Simulation summary

| compound | space group | system | theory | remark | result | experimental value |
|---|---|---|---|---|---|---|
| Sc₄TeSe₅ | C2, monoclinic | - | HSE06 | - | formation energy -1.82 eV/atom | - |
| W4Mo | Fmmm | - | PET-OMAD-S (machine-learned potential) | without LO-TO splitting | highest zone-center phonon frequency 230 cm-1 | - |
| CsZnBiF6 | P312 | -0.5% biaxial strain in the (10-10) plane | GW (G₀W₀@HSE06) | - | calculated smallest direct gap 8.174 eV | - |
| Zr₄S₂Se₅Te | P3m1, trigonal | at the lattice parameters of Sn₄S₂Se₅Te | rVV10 | without LO-TO splitting | highest zone-center phonon frequency 275 cm-1 | - |
| InAl2PAs2 | Imm2 | - | PBEsol | - | volume 23.6 Å³/atom | - |
| Hf2PbC | P63/mmc | - | PBEsol | - | lowest optical phonon at the zone centre (negative if imaginary) 45.00 cm⁻¹ | - |
| ZrNbSi₂Sb₂ | P4mm, tetragonal | - | PET-OMat-S (machine-learned potential) | - | volume 19.5 Å³/atom | - |
| TaRe | Pm-3m | - | r2SCAN | - | density 18.79 g/cm³; mean distance to the nearest neighbour 2.762 Å; lattice constant a 3.190 Å; mean distance from the Re site to its 8 nearest neighbours 2.762 Å | - |
| LuInV₂O₈ | I4̄m2, tetragonal | - | PBEsol | - | volume 12.4 Å³/atom | - |
| copper(I) tetrathiophosphate | P4̄3m, cubic | - | PBEsol | - | volume 16.8 Å³/atom | Cu3PS4 (Pmn21): volume = 17.52 Å³/atom (diffraction) |
| Mo₃N₂ | R3̄c, rhombohedral | - | r2SCAN | - | calculated band gap 0.00 eV | - |
| WCr₂ | Fd3̄m, cubic | - | PBEsol | - | density of states within about 0.2 eV of the Fermi level 1.512 states/eV per atom | - |
| CuAgCdSiTe₄ | I4̄, tetragonal | - | HSE06 | - | calculated smallest direct gap 1.157 eV | - |
| NiCu₅Sn₂ | Amm2, orthorhombic | - | MACE-MPA-0 (machine-learned potential) | - | shear modulus (Hill average) 39.69 GPa; Young's modulus (Hill average) 106.7 GPa; Poisson's ratio (Hill average) 0.344; longitudinal speed of sound in a polycrystal 4.311 km/s; transverse speed of sound in a polycrystal 2.102 km/s; elastic Debye temperature 290.4 K | - |
| LiCuIn₂Te₂Se₂ | Fmm2, orthorhombic | - | PBE0-1/3 | - | volume 28.2 Å³/atom | - |
| Pb₃MoO₆ | R3̄, rhombohedral | - | r²SCAN+rVV10 | - | volume 16.1 Å³/atom | - |
| BCl3 | P63/m | at 4 GPa | DD-r²SCANH | - | calculated smallest direct gap 7.814 eV | - |
| HfSnPtSe₆ | R3, rhombohedral | under 3 GPa | rVV10 | - | volume 23.7 Å³/atom | - |
| CsAu2Cl2I | P21/m | - | HSE06 | - | calculated smallest direct gap 2.487 eV | - |
| RuIrNi₂Si₈ | P4/mmm, tetragonal | - | r2SCAN | - | density 6.280 g/cm³; mean distance to the nearest neighbour 2.362 Å; lattice constant a 5.497 Å; lattice constant c 5.559 Å; mean distance from the Ir site to its 8 nearest neighbours 2.446 Å | - |
| Zr₂Au | C2/m, monoclinic | - | r²SCAN+SOC | - | calculated band gap 0.00 eV | - |
| BeHg₄Se₅ | I4̄, tetragonal | - | r²SCAN+SOC | doubtful: the gap is so narrow that the bands may be crossed or inverted | calculated smallest direct gap 0.046 eV | - |
| Ti₆Mo₃WAl₂ | I4mm, tetragonal | - | EAM (force field) | doubtful: it relaxed to a cell whose proportions differ from the given one's by over 8% | shear modulus (Hill average) 55.31 GPa; Young's modulus (Hill average) 146.2 GPa; highest zone-centre vibration of the computed cell 289.9 cm⁻¹; energy of mixing from Ti3Mo2Al and Ti3W2Al in the P4/mmm structure -0.203 meV/atom; Poisson's ratio (Hill average) 0.322; longitudinal speed of sound in a polycrystal 5.623 km/s | - |
| PbO2 | I4/m | -1.5% uniaxial strain along [110] | CHGNet 0.3.0 (machine-learned potential) | - | lowest optical phonon at the zone centre (negative if imaginary) 57.55 cm⁻¹ | - |